Simulation summary

| Crystal | Symmetry | Case | Method | Remark | Magnetic moment [μB/atom] | measured |
|---|---|---|---|---|---|---|
| CoSmSb2 | No. 129 | (100) slab, d_slab = 4.3 Å | DFT (PBEsol) | - | 1.29 | - |
| CoCu5Al | R3m | (11-20) surface, 6.4 Å film | r²SCAN+rVV10 | - | 0.27 | - |
| Ru6Mn3CrNb2 | No. 12 | - | r2SCAN meta-GGA | - | 1.11 | - |
| OsLiF6 | No. 148 | (10-10) slab, d_slab = 4.6 Å | HSE06 hybrid DFT | - | 0.38 | - |
| FeCoSi | P-62m | - | r²SCAN+SOC | - | 1.02 | - |
| La2NiTiO6 | P21/c | (010) surface, 11.1 Å film | r²SCAN+rVV10 | - | 0.20 | - |
| Ni5RhCo5 | No. 1 | - | r2SCAN meta-GGA | doubtful | 1.25 | - |
| Zn4FeZr5 | No. 123 | (110) slab, d_slab = 9.2 Å | DFT (PBEsol) | - | 0.00 | - |
| OsBaF6 | No. 148 | - | HISS | - | 0.25 | - |
| Rb4NiO4 | C2/m | (010) surface, 6.3 Å film | DFT (PBEsol) | - | 0.22 | - |
| Al5CuCo2Ru2 | No. 123 | (101) slab, d_slab = 11.6 Å | HSE06 hybrid DFT | - | 0.20 | - |
| Mg2MnNi3 | P63/mmc | (10-10) surface, 8.4 Å film | HSE06 hybrid DFT | - | 0.92 | - |
| Pd5V | No. 65 | (010) slab, d_slab = 5.7 Å | r²SCAN+rVV10 | - | 0.24 | - |
| Fe3Ta2La | No. 123 | (110) slab, d_slab = 6.4 Å | HISS | - | 0.85 | - |
| Pd3Co | No. 166 | (11-20) slab, d_slab = 5.4 Å | r2SCAN meta-GGA | - | 0.80 | - |
| Ni4Pt2Pd3Co4 | No. 8 | - | DFT (PBEsol) | - | 0.90 | - |
| NiZr4S8 | No. 12 | (100) slab, d_slab = 12.5 Å | DFT (PBEsol) | - | 0.03 | - |
| GaCo2Y2 | No. 15 | - | r2SCAN meta-GGA | - | 0.18 | - |
| Fe4Ge | No. 87 | (110) slab, d_slab = 8.7 Å | r2SCAN meta-GGA | - | 2.07 | - |
| Al3ZnCo2 | No. 123 | (110) slab, d_slab = 6.1 Å | HSE06 hybrid DFT | - | 0.40 | - |
| CuPd3Fe | No. 63 | (001) slab, d_slab = 7.7 Å | GAM | - | 0.84 | - |
| V2MgCl6 | No. 12 | two-dimensional (2D) nanosheet, 1-layer-thick film | HSE12 | not the ground state | 0.67 | - |
| FeNi3 | No. 194 | - | DFT (PBEsol) | - | 1.15 | FeNi3 (Pm-3m): saturation moment per atom 1.183 μB (magnetic induction) |
| Al2Co3Ti5 | No. 123 | (110) slab, d_slab = 6.1 Å | r2SCAN meta-GGA | doubtful | 0.17 | - |